[DFT (PBEsol)] manganese dioxide in Fd-3m, no. 227 (remark: not the ground state): Poisson's ratio (Hill average) = 0.240, longitudinal speed of sound in a polycrystal = 6.737 km/s, transverse speed of sound in a polycrystal = 3.939 km/s, elastic Debye temperature = 589.2 K
[MACE-MPA-0 (machine-learned potential)] tin(II) telluride in P6_3/mmc, no. 194 (remark: doubtful: it includes the strain energy of another functional's geometry): energy relative to the Cmcm structure = 96.26 meV/atom
[HSEsol] cubic SRO in Pm-3m, no. 221, under 5 GPa: largest spin moment on one atom = 1.232 μB [measured: SrRuO3 (perovskite, Pnma) at ambient pressure: ordered moment = 1.4 μB (for Ru, neutron diffraction)]
[DFT (PBEsol)] AlLi2LaO4 in C2/m, no. 12, under 10 GPa: volume = 10.9 Å³ per atom
[DFT (PBEsol)] germanium monoselenide, freestanding sheet: lattice constant a = 3.943 Å, lattice constant b = 4.047 Å, mean distance to the nearest neighbour = 2.504 Å, height between the outermost atoms = 2.650 Å
[DFT (PBE)] Cu3LiO2 in R-3m, no. 166: theoretical smallest direct gap = 1.097 eV
[hybrid DFT (HSE06)] GST124 in R3m, no. 160: theoretical band gap = 0.43 eV
[DFT (PBE)] rutile titania, [001] axis strained by -2.4%, remaining dimensions unchanged: hole mass (harmonic mean over directions) = 5.386 m_e, energy relative to the unstrained cell = 9.809 meV/atom, uniaxial stress, positive in tension = -12.13 GPa [measured: unstrained TiO2 (anatase, I41/amd): hole mass = 0.8 m_e (298 K)]
[MACE-MPA-0 (machine-learned potential)] NbTaSe5 in I4mm, no. 107: volume = 40.5 Å³ per atom
[PBE+D3(BJ)] WMoS4 in P-6m2, -2.4% uniaxial strain along [11-20] (remark: without LO-TO splitting): top optical phonon = 471 cm⁻¹
[DFT (PBEsol)] CrNaSe2 in C2/m, no. 12, under 2 GPa (remark: not the ground state): net moment = 0.00 μB per atom [measured: CrNaSe2 (R-3m) at ambient pressure: saturation moment per atom = 0.75 μB (single crystal, in a saturating field, 2 K, SQUID magnetometry)]
[PBE+D3(BJ)] platinum(IV) sulfide in P-3m1, no. 164, (0001) biaxial strain, ε = -1.6% (remark: without LO-TO splitting): top optical phonon = 338 cm⁻¹ [measured: PtS2 (P-3m1): highest zone-centre phonon = 343 cm⁻¹ (film, Raman)]
[DFT (PBE)] cubic perovskite LaScO3 in Pm-3m, no. 221: theoretical smallest direct gap = 2.665 eV [measured: LaScO3 (Pnma): band gap = 6.0 eV (onset of optical conductivity)]
[PET-OMat-S+D3(BJ) (machine-learned potential)] macedonite (PTO), +2.4% uniaxial strain parallel to [110]: volume = 12.8 Å³ per atom [measured: unstrained PbTiO3 (P4mm): volume = 12.62 Å³/atom (298 K, diffraction)]
[DFT (r2SCAN)] WZrSi2 in Pmmm, no. 47: theoretical band gap = 0.00 eV
[SCAN] gallium bismuthide in P4/mmm, no. 123, in the unit cell of GaSb: density of states within about 0.2 eV of the Fermi level = 0.397 states/eV per atom, mean Fermi velocity = 12.31 10⁵ m/s
[vdW-DF-C09] SnAuNi2 in Cmcm, no. 63, (001) biaxial strain, ε = +2.4%: theoretical band gap = 0.00 eV
[rev-vdW-DF2] tin tetrabromide in P2_1/c, no. 14, [010]–[001] shear strain: +2.25% (remark: doubtful): hole mass (harmonic mean over directions) = 1.225 m_e
[DFT-LDA] HfHgCu2S4 in I-42m, no. 121: mean electron mass = 0.49 electron masses
[hybrid DFT (HSE06)] LaCN2Cl in P2_1/m, no. 11, (001) biaxial strain, ε = +4.5%: theoretical band gap = 4.60 eV
[PW91] ZrTaTi2Si4 in Pmm2: density of states within about 0.2 eV of the Fermi level = 0.536 states/eV per atom
[DFT (PBE)] FeSi-type ruthenium monosilicide: volume = 13.3 Å³ per atom
[PBE+D3(BJ)] CuSr2O2I2, freestanding sheet, biaxial in-plane strain ε = +0.5%: theoretical band gap = 0.00 eV
[DFT (PBE)] Fe2CuAuAs2 in P-4m2, no. 115: net moment = 0.72 μB per atom
[DFT (PBE)] cubic perovskite PZO, Pmmm initial structure: transverse speed of sound in a polycrystal = 3.146 km/s, elastic Debye temperature = 426.6 K
[PET-OMat-S (machine-learned potential)] NbTi2 in P-3m1, no. 164 (remark: without LO-TO splitting): top optical phonon = 224 cm⁻¹
[GLLB-SC] SnSSe, freestanding sheet: theoretical band gap = 1.74 eV
[PET-MAD-S 1.6 (machine-learned potential)] platinum dibismuthide in P31m, no. 157: volume = 26.6 Å³ per atom [measured: PtBi2 (Pa-3): volume = 25.08 Å³/atom (diffraction)]
[optB88-vdW] delafossite CoPtO2, (0001) biaxial strain, ε = -0.75%: theoretical band gap = 0.00 eV [measured: unstrained CoPtO2 (delafossite 3R, R-3m): band gap = 0 eV (metallic, no gap)]
[PET-OMat-S (machine-learned potential)] AlGaNAs in Pmm2, no. 25: volume = 16.6 Å³ per atom
[SevenNet-0 (machine-learned potential)] Hf3Co2Si3 in Cmcm: volume = 15.2 Å³ per atom
[HSEsol] Fe3SO6 in R3: net moment = 0.40 μB per atom